DFT results

Calculations on hexagonal Bi2GaTi3Zr3 in P-62m with MACE-MPA-0 (machine-learned potential) yield a volume of 20.8 Å^3/atom.
Calculations on rhombohedral GaBAs2 in R3m with PBEsol yield a volume of 18.0 Å^3/atom.
Calculations on monoclinic ordered Sr0.5Ca0.5Mg2O3 in C2/m ((001)-plane biaxial strain: +0.5%) with r2SCAN yield a volume of 11.9 Å^3/atom.
Calculations on CTe2 in R-3c (at 1 GPa) with HSE06+D3 yield a volume of 32.5 Å^3/atom.
Calculations on tetragonal RhTa in P4/nmm with PBEsol yield a volume of 15.8 Å^3/atom.
With r2SCAN, we obtain for tetragonal BiLi3Se4 in I-42m a volume of 25.9 Å^3/atom.
Calculations on C10H6F2N4 in P-1 with HSE06+D3 yield a volume of 10.4 Å^3/atom. As measured, it has a volume of 10.78 Å³/atom (293 K, diffraction).
With r2SCAN, we obtain for monoclinic Al7Ni2Nb2Ta in Cm ((100)-plane biaxial strain: +2%) a volume of 15.4 Å^3/atom.
Calculations on trigonal ordered In0.5Al0.5P0.5As0.5 in P3m1 with HSE06 yield a volume of 24.2 Å^3/atom.
Calculations on NaMoIn2F6 in P4/mmm (P4/mmm order with 33% unlike pairs) with r2SCAN yield a volume of 15.7 Å^3/atom.
With MACE-MPA-0 (machine-learned potential), we obtain for monoclinic WO3 in P21/c a volume of 14.4 Å^3/atom. In experiments on WO3 (P21/c), the volume is 13.22 Å³/atom (diffraction).
With OFR2, we obtain for hexagonal GaMg7 in P-6m2 a volume of 20.8 Å^3/atom.
Calculations on BeHg3STe3 in R3m with r2SCAN yield a volume of 29.8 Å^3/atom.
Calculations on orthorhombic CeSi in Pnma (under uniaxial strain of +0.8% in the [010] direction) with SevenNet-l3i5 (machine-learned potential) yield a volume of 23.2 Å^3/atom. Experiment gives unstrained CeSi (Pnma) a volume of 24.42 Å³/atom (diffraction).
Calculations on SrSi2-type BaSi2 (under an applied pressure of 1.5 GPa) with PET-OMat-S (machine-learned potential) yield a volume of 25.1 Å^3/atom. Measurements on BaSi2 (P-3m1) at ambient pressure find a volume of 25.20 Å³/atom (diffraction).
With PET-OMat-S (machine-learned potential), we obtain for Pt4GeTe5 in R-3m a volume of 22.5 Å^3/atom.
With PBEsol, we obtain for monoclinic Cr2TaAl5Ti in Cm a volume of 14.5 Å^3/atom.
Calculations on ZrScTi2Ni8Zn4 in I4/mmm with r2SCAN yield a volume of 13.0 Å^3/atom.
With r2SCAN, we obtain for monoclinic AlLiSe2 in Cm a volume of 23.0 Å^3/atom.
Calculations on CsCl-type TlBr in Pm-3m with r2SCAN yield a volume of 31.9 Å^3/atom. In experiments on it, the volume is 31.52 Å³/atom (diffraction).
With HSE06, we obtain for tetragonal Mn8Ge in I4/mmm a volume of 10.6 Å^3/atom.
With mBEEF, we obtain for tetragonal HfCdN2 in I41/amd a volume of 12.6 Å^3/atom.
Calculations on trigonal C6H10O3 in P32 (under an applied pressure of 4 GPa) with HSE06+D3(BJ) yield a volume of 7.1 Å^3/atom. In the lab, C6H10O3 (P32) at ambient pressure shows a volume of 8.81 Å³/atom (180 K, diffraction).
Calculations on Ir4CuNi3 in Amm2 with r2SCAN yield a volume of 12.7 Å^3/atom.